Compound  Space group  Case  Functional  Remark  Result  experiment
monoclinic Cu2HgSiTeS3  Cm  -  Boltzmann equation in r2SCAN  -  wave-like tunneling fraction of the lattice thermal conductivity at 300 K from the Boltzmann transport equation with r2SCAN 10.51 %; κL,max/κL,min at 300 K (r2SCAN, BTE) 1.58; smallest eigenvalue of the κL tensor at 300 K (r2SCAN-BTE) 0.75 W/m·K; average phonon broadening relative to mode frequency at 300 K from the BTE with the r2SCAN functional 4.89 %; orientation-averaged phonon thermal conductivity at 300 K from r²SCAN Boltzmann transport calculations 0.99 W/m·K  -
tetragonal Zn2AuInTe4  I-42m  temperature: 600, bands: hse06, carriers: holes, doping: 19  phonons at Γ and the response to a field (r2SCAN)  -  static dielectric constant εs (AMSET input) 13.7; effective PO phonon energy ħω_PO 18 meV  -
rhombohedral sodium metaniobate(01-12) surface  R3c  -  r2SCAN  -  γ_surf 0.88 J/m^2  -
bixbyite gallium sesquioxide  -  -  r2SCAN  -  bulk modulus B0 213 GPa  Ga2O3 (C2/m): bulk modulus 182.6 GPa (single crystal, resonant ultrasound spectroscopy)
trigonal LiSiC  P-3m1  -  HSE06  -  enthalpy of formation -0.11 eV atom⁻¹  -
cubic NiPd3O8  P4332  -  r2SCAN  -  shear modulus 53 GPa; Young's modulus E 134 GPa  -
tetragonal Lu2Mo2O7  I41/a  temperature: 300  Boltzmann equation in r2SCAN+U  -  mean phonon Γ/ω (r2SCAN+U, 300 K) 18.3 %  -
monoclinic Ca3MgTa2N6  C2/m  -  r2SCAN  -  shear modulus 130 GPa; Young's modulus E 312 GPa  -
monoclinic Ba2Pd(PO4)2  C2/m  -  PBEsol, with HSE06's band energies  not converged  electron momentum relaxation time 2 fs; electron mobility μe along the most favorable axis, from full electron–phonon matrix elements 3 cm²/(V s); electron weighted mobility μw (mobility × DOS mass^(3/2)) 36 cm²/(V s)  -
monoclinic Cu2MgTiO4  P2/m  -  r2SCAN+U  -  crystal density 4.83 g/cm3; formation energy ΔEcp relative to the most competing phases 26 meV per atom  -
trigonal germanium(IV) oxide  P-31m  -  HSE06  -  calculated minimum direct band gap 3.21 eV; crystal density 6.37 g/cm3; formation energy ΔEcp relative to the most competing phases 128 meV per atom  GeO2 (phase not stated): density 4.25 g/cm³; GeO2 (rutile, P42/mnm): band gap 4.68 eV (10 K, optical absorption)
orthorhombic Tm2BeB3C2  Pmc21  -  r2SCAN, quasi-harmonic to first order  -  direction-averaged linear expansion coefficient αL(300 K) computed with the r2SCAN functional 6.5 ppm/K; r2SCAN-calculated mean Grüneisen constant at 300 K 1.29; (∂P/∂T)_V at 300 K (r2SCAN) 3.24 MPa/K; linear thermal expansion coefficient along the a axis at 300 K (r2SCAN) 11.8 ppm/K; r2SCAN b-axis CTE at 300 K 2.2 ppm/K; thermal expansion coefficient along the c axis at 300 K calculated with r2SCAN 5.7 ppm/K  -